{"formula": "SrPbS₂", "sg": "P4/mmm, tetragonal", "xc": "r2SCAN+rVV10", "magnetization M [μB per atom]": 0.00}
{"formula": "TlCa3InTe4", "sg": "P-3m1", "xc": "r2SCAN", "magnetization M [μB per atom]": 0.00}
{"formula": "ZrTiIn₂", "sg": "I4/mmm, tetragonal", "xc": "r2SCAN", "magnetization M [μB per atom]": 0.00}
{"formula": "(NH₄)₈(ClO₄)(IO₄)₇", "sg": "P4̄, tetragonal", "xc": "HSE06+D3", "magnetization M [μB per atom]": 0.00}
{"formula": "MnCo₃B₄", "sg": "Pm, monoclinic", "xc": "r2SCAN", "magnetization M [μB per atom]": 0.28, "measured": "Co0.75Mn0.25B (alloy, Pnma): saturation moment per atom = 0.2646 μB (VSM)"}
{"formula": "SmP₃O₉", "sg": "C222₁, orthorhombic", "xc": "r2SCAN+rVV10", "remark": "4f moments left out", "magnetization M [μB per atom]": 0.00}
{"formula": "Ca₉Mg₄Sb₉", "sg": "Pbam, orthorhombic", "xc": "r2SCAN", "magnetization M [μB per atom]": 0.00}
{"formula": "Cs₅BaPd₉Se₁₂", "sg": "Cm, monoclinic", "xc": "r2SCAN", "magnetization M [μB per atom]": 0.00}